optB86b-vdW run on 3R-NbS2 in R3m finished: average volume per atom = 19.2 Å^3/atom
DFT (PBEsol) run on orthorhombic CuV₅ in Cmmm, orthorhombic finished: average volume per atom = 12.7 Å^3/atom
DFT (PBEsol) run on tetragonal CaSnTe₂ in P4/mmm, tetragonal, -3% biaxial strain in the (001) plane finished: average volume per atom = 29.5 Å^3/atom
r2SCAN meta-GGA run on spinel silicon nitride finished: average volume per atom = 8.2 Å^3/atom [experiment: Si3N4 (P63/m): volume 10.39 Å³/atom (200 K, diffraction)]
PET-OMat-S (machine-learned potential) run on tetragonal AuCaHg₃ in I4mm, tetragonal finished: average volume per atom = 26.0 Å^3/atom
GAM run on orthorhombic AgBaLuSe₃ in Cmcm, orthorhombic finished: average volume per atom = 28.8 Å^3/atom
revTPSS run on rhombohedral Al₂NP in R3m, rhombohedral, at 10 GPa finished: average volume per atom = 13.9 Å^3/atom
PET-OMAD-S (machine-learned potential) run on tetragonal Cu₂GaInS₄ in I4̄, tetragonal, -1.5% uniaxial strain along [110] finished: average volume per atom = 19.4 Å^3/atom